Rb4U5O16Cl2 (P21/c): calculated and measured properties

### Volume
| source | value | notes |
|---|---|---|
| DFT (r2SCAN) | 18.97 Å³/atom | calculated |
| expt. | 18.68 Å³/atom | 296 K, diffraction |